{"formula": "Heusler MnPd2In", "case": "biaxial ε_∥ = +1.5%, (001) plane", "xc": "LDA", "mean atomic volume [A^3/atom]": 15.2}
{"formula": "tetragonal MgZn2Se3", "sg": "I-4m2, #119", "case": "biaxial ε_∥ = -3%, (001) plane", "xc": "optPBE-vdW", "mean atomic volume [A^3/atom]": 24.3}
{"formula": "CaMg2Te3", "sg": "C2/m", "xc": "GGA-PBEsol", "mean atomic volume [A^3/atom]": 27.5}
{"formula": "rock-salt GaN", "case": "uniaxially strained by +1% along [001]", "xc": "r²SCAN", "mean atomic volume [A^3/atom]": 9.5, "lab value": "unstrained GaN (P63mc): volume 11.52 Å³/atom (diffraction)"}